Calculations on B2 PdAl (Pm-3m) with GGA-PBEsol (remark: without LO-TO splitting) yield a highest Γ-point phonon frequency of 238 1/cm.
With GGA-PBE, we obtain for hexagonal ZrSiC2 (P63mc) (remark: without LO-TO splitting) a highest Γ-point phonon frequency of 784 1/cm.
Calculations on cubic K3Sb (Fm-3m) (at 2 GPa) with r²SCAN (remark: without LO-TO splitting) yield a highest Γ-point phonon frequency of 133 1/cm.
Calculations on monoclinic NaAgI2O6 (Pc) with MACE-MPA-0 (machine-learned potential) (remark: doubtful: it relaxed to a cell whose proportions differ from the given one's by over 8%; without LO-TO splitting) yield a highest Γ-point phonon frequency of 757 1/cm.
Calculations on tetragonal PbGeSi14 (P-42m) with GFN1-xTB (tight binding) (remark: without LO-TO splitting) yield a highest Γ-point phonon frequency of 435 1/cm.
Calculations on MgSiAs2 (Pna21) with GGA-PBEsol (remark: without LO-TO splitting) yield a highest Γ-point phonon frequency of 401 1/cm.
With PET-MAD-S 1.6 (machine-learned potential), we obtain for monoclinic SnSi5Ge6 (C2) (-2% (010) biaxial strain) (remark: without LO-TO splitting) a highest Γ-point phonon frequency of 413 1/cm.
Calculations on PbTiO2Te (Pmm2) with SevenNet-l3i5 (machine-learned potential) (remark: without LO-TO splitting) yield a highest Γ-point phonon frequency of 776 1/cm.
Calculations on orthorhombic Mg2ZnO3 (Immm) (-1% (010) biaxial strain) with GGA-PBE (remark: without LO-TO splitting) yield a highest Γ-point phonon frequency of 492 1/cm.
With MACE-MPA-0 (machine-learned potential), we obtain for L12 Ni3Fe (Pm-3m) (at 5 GPa) (remark: without LO-TO splitting) a highest Γ-point phonon frequency of 285 1/cm.
With r²SCAN, we obtain for Al3As2Sb (P3m1) (-1% biaxial strain in the (0001) plane) (remark: without LO-TO splitting) a highest Γ-point phonon frequency of 385 1/cm.
Calculations on KCdSb (P4/nmm) (+3% biaxial strain in the (001) plane) with GGA-PBEsol (remark: without LO-TO splitting) yield a highest Γ-point phonon frequency of 138 1/cm.
Calculations on cubic ZnSe (F-43m) (with the lattice vectors of ZnS) with GGA-PBE (remark: without LO-TO splitting) yield a highest Γ-point phonon frequency of 254 1/cm. Measurements on unstrained ZnSe (zinc blende, F-43m) find a highest zone-centre phonon of 205 cm⁻¹ (powder, 300 K, Raman scattering).
With MACE-MPA-0 (machine-learned potential), we obtain for rhombohedral CsLi6BiO6 (R-3m) (remark: without LO-TO splitting) a highest Γ-point phonon frequency of 551 1/cm.
With GGA-PBEsol, we obtain for L12 Pt3Fe (Pm-3m) (remark: not the ground state; without LO-TO splitting) a highest Γ-point phonon frequency of 194 1/cm.
Calculations on a 2D sheet of ZrSSe (biaxial strain ε∥ = +1%) with PET-OMat-S (machine-learned potential) (remark: without LO-TO splitting) yield a highest Γ-point phonon frequency of 305 1/cm.
With GGA-PBEsol, we obtain for tetragonal MgScSe2I (I-4m2) (remark: without LO-TO splitting) a highest Γ-point phonon frequency of 295 1/cm.
Calculations on a 2D sheet of GaSe (biaxial strain ε∥ = +0.75%) with GGA-PBEsol (remark: without LO-TO splitting) yield a highest Γ-point phonon frequency of 303 1/cm.
Calculations on rhombohedral Li5NCl2 (R-3m) (under 3 GPa pressure) with GGA-PBEsol (remark: without LO-TO splitting) yield a highest Γ-point phonon frequency of 697 1/cm.
Calculations on tetragonal HgZnTe2 (P-4m2) (-4.5% axial strain along [001] at fixed cross-section) with PET-OMat-S (machine-learned potential) (remark: without LO-TO splitting) yield a highest Γ-point phonon frequency of 172 1/cm.
With SevenNet-l3i5 (machine-learned potential), we obtain for Cd2BeSSe2 (I-4m2) (remark: without LO-TO splitting) a highest Γ-point phonon frequency of 477 1/cm.
With revPBE+D3(BJ), we obtain for B3 CaS (remark: without LO-TO splitting) a highest Γ-point phonon frequency of 270 1/cm. As measured, CaS (Fm-3m) has a highest zone-centre phonon of 229 cm⁻¹ (single crystal, infrared reflection).
With r²SCAN, we obtain for wurtzite InSb (P63mc) (+1% (0001) biaxial strain) (remark: without LO-TO splitting) a highest Γ-point phonon frequency of 171 1/cm. In experiments on unstrained InSb (zinc blende, F-43m), the highest zone-centre phonon is 180 cm⁻¹ (Raman spectroscopy).
With MACE-MPA-0+D3(BJ) (machine-learned potential), we obtain for tetragonal NaLaAu4O8 (I-4) (remark: without LO-TO splitting) a highest Γ-point phonon frequency of 600 1/cm.
With GGA-PBEsol, we obtain for cubic RbZnF3 (-1% (110) biaxial strain) (remark: without LO-TO splitting) a highest Γ-point phonon frequency of 402 1/cm.
With GGA-PBE, we obtain for orthorhombic CdCuSSe (Pmm2) (remark: without LO-TO splitting) a highest Γ-point phonon frequency of 286 1/cm.
With GGA-PBEsol, we obtain for rhombohedral K4ZnP2 (R-3m) (+1.5% (0001) biaxial strain) (remark: without LO-TO splitting) a highest Γ-point phonon frequency of 413 1/cm. In the lab, unstrained K4ZnP2 (R-3m) shows a highest zone-centre phonon of 415 cm⁻¹ (powder, far-infrared absorption).
Calculations on Mg2Pt3Zn (R-3m) with MACE-MPA-0 (machine-learned potential) (remark: without LO-TO splitting) yield a highest Γ-point phonon frequency of 296 1/cm.
Calculations on epsilon-GaTe (P-6m2) with PBE+D3(BJ) (remark: without LO-TO splitting) yield a highest Γ-point phonon frequency of 286 1/cm. Measurements on GaTe (monoclinic layered, C2/m) find a highest zone-centre phonon of 280 cm⁻¹ (300 K, Raman spectroscopy).
Calculations on trigonal K2CuClBr2 (P3m1) with PET-OMat-S (machine-learned potential) (remark: without LO-TO splitting) yield a highest Γ-point phonon frequency of 185 1/cm.
Calculations on W2VSi6 (Fmmm) with SevenNet-0 (machine-learned potential) (remark: without LO-TO splitting) yield a highest Γ-point phonon frequency of 372 1/cm.
Calculations on La3Si2N3O4 (I-4m2) with SevenNet-0 (machine-learned potential) (remark: without LO-TO splitting) yield a highest Γ-point phonon frequency of 993 1/cm.